Crystal, Space group, Theory, Remark, Result, lab value
"junction between Al0.125Ga0.875As0.375P0.625 and GaP, pseudomorphic on Al0.1875Ga0.8125P(001)", -, HSE06+SOC, -, CBO (GaP relative to Al0.125Ga0.875As0.375P0.625) 0.0563 eV; VBO (Al0.125Ga0.875As0.375P0.625 relative to GaP) 0.237 eV; calculated energy gap of Al0.125Ga0.875As0.375P0.625 1.91 eV; calculated energy gap of GaP 2.21 eV, -
"Li2CN2(213)/TiO2(100) (P42/mnm), lattice match 3", -, r²SCAN+rVV10, -, work per unit area to separate the interface into two free surfaces 0.760 J/m2; shortest distance across the interface 1.88 angstrom; potential step due to the interface dipole -0.974 eV, -
CoSi2(111) on top of RbSmO2(0001), -, r²SCAN+rVV10 with HSE06 band edges, this method failed a lab check: a barrier's change between two metals on one substrate; 4f levels left out, n-type Schottky barrier 4.21 eV; p-type Schottky barrier 0.677 eV, -
YNi4Si, Cmmm, r2SCAN, -, K_0 169 GPa, -
Ir2Si on Si(111), -, r²SCAN with HSE06 band edges, -, n-type Schottky barrier 0.804 eV; p-type Schottky barrier 0.315 eV, -
Pt(111)/LaGaO3(110), -, r²SCAN+rVV10, this method failed a lab check: work of separation, work per unit area to separate the interface into two free surfaces 1.21 J/m2, -
vertical WS2/ZrS2 heterostructure of monolayers, -, r²SCAN+rVV10 with HSE06 band edges, -, CBO (WS2 relative to ZrS2) 1.19 eV, -
"junction between GaSb and In0.5Ga0.5As0.4375Sb0.5625, pseudomorphic on GaSb(001)", -, HSE06+SOC, -, CBO (In0.5Ga0.5As0.4375Sb0.5625 relative to GaSb) -0.470 eV; VBO (GaSb relative to In0.5Ga0.5As0.4375Sb0.5625) 0.186 eV; calculated energy gap of GaSb 0.589 eV; calculated energy gap of In0.5Ga0.5As0.4375Sb0.5625 0.305 eV, -
RbHoS2(0001)/GaAs(111)B, -, r²SCAN+rVV10 with HSE06 band edges, 4f levels left out, VBO (RbHoS2 relative to GaAs) -2.07 eV; CBO (RbHoS2 relative to GaAs) -0.226 eV, -
(103)-oriented CCr2Si2Tb surface, P4/mmm, r2SCAN, -, surface energy σ 1.83 J/m2, -
"monoclinic MoO2(10-1)/cubic HfO2(110), lattice match 3", -, r²SCAN+rVV10, this method failed a lab check: work of separation, work per unit area to separate the interface into two free surfaces 1.42 J/m2, -
Tl on SiGe(001), -, r2SCAN, -, areal energy density of the interface 0.770 J/m2, -
SrSb2O6(10-12)/BaO2(001), -, r²SCAN+rVV10 with HSE06 band edges, -, VBO (SrSb2O6 relative to BaO2) -1.92 eV; CBO (SrSb2O6 relative to BaO2) -0.917 eV, -
TiTe3, P21/m, r²SCAN+rVV10, -, density 6.53 g/cm3; decomposition energy ΔE_d (compound minus competing phases) 42 meV/atom; cohesive energy 3.66 eV per atom; DOS at E_F 0.34 per eV per atom, -
HoTl(110)/monoclinic HfZrO4(10-2) [ferroelectric hafnia (210)], -, r²SCAN+rVV10, -, shortest distance across the interface 2.18 angstrom; potential step due to the interface dipole 0.605 eV, -
"Cmcm InBr(010) on P4mm BaTiO3(100), fit 2", -, r²SCAN+rVV10 with HSE06 band edges, -, VBO (InBr relative to BaTiO3) 2.76 eV; CBO (InBr relative to BaTiO3) 0.783 eV, -
MgGeN2(010)/SeO2(100), -, r²SCAN+rVV10, -, work per unit area to separate the interface into two free surfaces 0.635 J/m2; shortest distance across the interface 1.83 angstrom; potential step due to the interface dipole -0.684 eV, -
bilayer AuSe, -, r²SCAN+rVV10, -, interlayer normal stiffness 66.1 GPa/nm; interfacial shear stiffness 35.5 GPa/nm; interlayer gap d_gap (nucleus to nucleus) 1.59 angstrom, -
Se(10-10)/RbO(011), -, r²SCAN+rVV10, -, work per unit area to separate the interface into two free surfaces 0.292 J/m2; shortest distance across the interface 3.19 angstrom; potential step due to the interface dipole 2.09 eV, -
I41/a SrZnF4(101) on P63/mmc MoS2(0001), -, r²SCAN+rVV10, -, work per unit area to separate the interface into two free surfaces 0.305 J/m2; shortest distance across the interface 2.63 angstrom; potential step due to the interface dipole 0.919 eV, -
Ba3Lu4O9, R32, r2SCAN, -, heat of formation -3.48 eV per atom, -
Ni2O6SbSc, R3, r2SCAN, -, highest magnetic moment on any atom 1.61 Bohr magnetons; spontaneous magnetization 0.00 T; energy by which FM order is favored over the best competing order -26 meV per magnetic atom, "ordered moment = 1.72 μB (for Ni, 4 K, neutron powder diffraction)"
Ag(111)/HfGeO4(001) interface, -, r²SCAN+rVV10, -, film–substrate separation 2.51 angstrom, -
C2/c YNbO4(010) on P2/c LuTaO4(010), -, r²SCAN+rVV10, -, work per unit area to separate the interface into two free surfaces 2.01 J/m2; shortest distance across the interface 2.29 angstrom; potential step due to the interface dipole -0.190 eV, -